DFT results

formula & symmetry & case & theory & remark & result & observed \\
\hline
Ni6HgIn & P-6m2 & - & r²SCAN+rVV10 & - & elastic shear modulus 55 GPa; Young's modulus (Y) 150 GPa & - \\
Sn15RhMg7TlO40 & P1, #1 & (120) surface plane & r2SCAN meta-GGA & may be polar & surface energy per unit area 0.93 J m-2 & - \\
InMn3Bi2O11 & Pn-3, #201 & - & HSE06 hybrid DFT & the magnetic order is undecided & magnetization M 0.47 μB per atom & - \\
HfMgDy2O6 & P21/c, #14 & - & r2SCAN meta-GGA & 4f moments left out & magnetization M 0.00 μB per atom & - \\
Hg2AgBS4 & Pmn21, #31 & - & r2SCAN meta-GGA & - & magnetization M 0.00 μB per atom & - \\
Ga2IrCo3Ta2 & P-4m2, #115 & - & r2SCAN meta-GGA & - & current spin polarisation (positive for majority spin) 100 %; ωp,min over all directions 2.07 eV; maximum plasma frequency over all directions 2.30 eV; bulk resistivity times mean free path, ρ0λ 42.7 10⁻¹⁶ Ω m²; minimum ρλ over the transport axes 39.8 10⁻¹⁶ Ω m²; resistivity–mean free path product along the least favorable axis 44.3 10⁻¹⁶ Ω m² & - \\
Al3Hf3C & Fd-3m, #227 & - & r2SCAN meta-GGA & - & density 9.10 g/cm3; energy relative to competing phases 84 meV atom⁻¹; cohesive energy (E_coh) 5.94 eV/atom; density of states at the Fermi energy 0.66 per eV per atom & - \\
A15 niobium-germanium & Pm-3n, #223 & (111) surface plane & r2SCAN meta-GGA & - & electron work function 3.78 eV & - \\
CsAcTa2O7 & P4/mmm & - & r2SCAN meta-GGA & - & average volume per atom 16.1 Å3/atom & - \\
Ir3Ni2La & P6/mmm, #191 & (10-12) surface plane, no spin & DFT (PBEsol) & - & electron work function 4.09 eV & - \\
Mg4CaSrN4 & P-3m1, #164 & - & HSE06 hybrid DFT & - & average volume per atom 13.6 Å3/atom & - \\
Cd2AlSbO6 & P21/c & - & HSE06 hybrid DFT & - & calculated energy band gap 3.37 eV & - \\
ZnY2BaO5 & Pnma, #62 & - & r²SCAN+rVV10 & - & average volume per atom 13.7 Å3/atom & volume = 13.81 Å³/atom (diffraction) \\
Si7C7H9 & Cm & - & DD-r²SCANH & - & calculated energy band gap 4.52 eV & - \\
Y7Cu16WO32 & P1 & - & r²SCAN+U & - & average volume per atom 10.7 Å3/atom & - \\
MoTaHfO6 & P21/c, #14 & - & r²SCAN+U+rVV10 & - & E_form -3.08 eV/atom & - \\
CaSrNaSiO4F & Ima2, #46 & - & r2SCAN meta-GGA & - & E_form -3.24 eV/atom & - \\
Mg26LiSe26I & F-43m, #216 & (110) surface plane & DFT (PBEsol) & - & surface energy per unit area 0.49 J m-2 & - \\
BeMg15Ge16Sb31P & P1, #1 & - & HSEsol & - & E_form -0.10 eV/atom & - \\
Ta4Hf4Ba7KO24 & P-43m, #215 & - & r2SCAN meta-GGA & - & calculated energy band gap 0.00 eV & - \\
Cs3Ta2As4O12Cl & P21/c & - & HSE06 hybrid DFT & - & calculated energy band gap 4.41 eV & - \\
GeSi8C9 & P3m1, #156 & compare: mixture & RPBE & - & volume calculated with the RPBE functional 10.85 Å3/atom; E_form (GGA-RPBE) -0.082 eV/atom & - \\
Ca2LaMg2Ge2O12As & I41/acd, #142 & - & r2SCAN meta-GGA & - & bulk modulus 127 GPa & - \\
Sn16Zn16O47S & P1, #1 & - & r²SCANh & - & calculated SOC-corrected band gap 2.41 eV; density 6.85 g/cm3; energy relative to competing phases 61 meV atom⁻¹ & - \\
AlMn8Si7N16 & P-4, #81 & - & r2SCAN meta-GGA & - & maximum on-site magnetic moment 3.78 μ_B; saturation magnetization 0.00 T; magnitude of the spin polarization at the Fermi level 0.00 %; energy by which FM order is favored over the best competing order -319 meV per magnetic atom & - \\
V2CS2 & Cmmm, #65 & no spin & r2SCAN meta-GGA & - & density 3.88 g/cm3; cohesive energy (E_coh) 5.06 eV/atom; density of states at the Fermi energy 0.707 per eV per atom & - \\
InBiLa2O7 & Imma, #74 & - & r2SCAN meta-GGA & - & E_form -2.51 eV/atom & - \\
Be3SrO4 & P-62c, #190 & - & r2SCAN meta-GGA & - & electronic part of the relative permittivity at the r²SCAN level 2.98 & - \\
In2Y6N & Fm-3m, #225 & - & r²SCAN+rVV10 & - & elastic shear modulus 44 GPa; Young's modulus (Y) 107 GPa & - \\
RuReB3 & P63mc, #186 & - & r2SCAN meta-GGA & - & E_form -0.38 eV/atom & - \\
Be2MgCaTe4 & I-4, #82 & - & r²SCAN+rVV10 & - & average volume per atom 29.1 Å3/atom & - \\
Al5Ga3O12 & C2/c, #15 & - & HSE06 hybrid DFT & - & average volume per atom 9.6 Å3/atom & - \\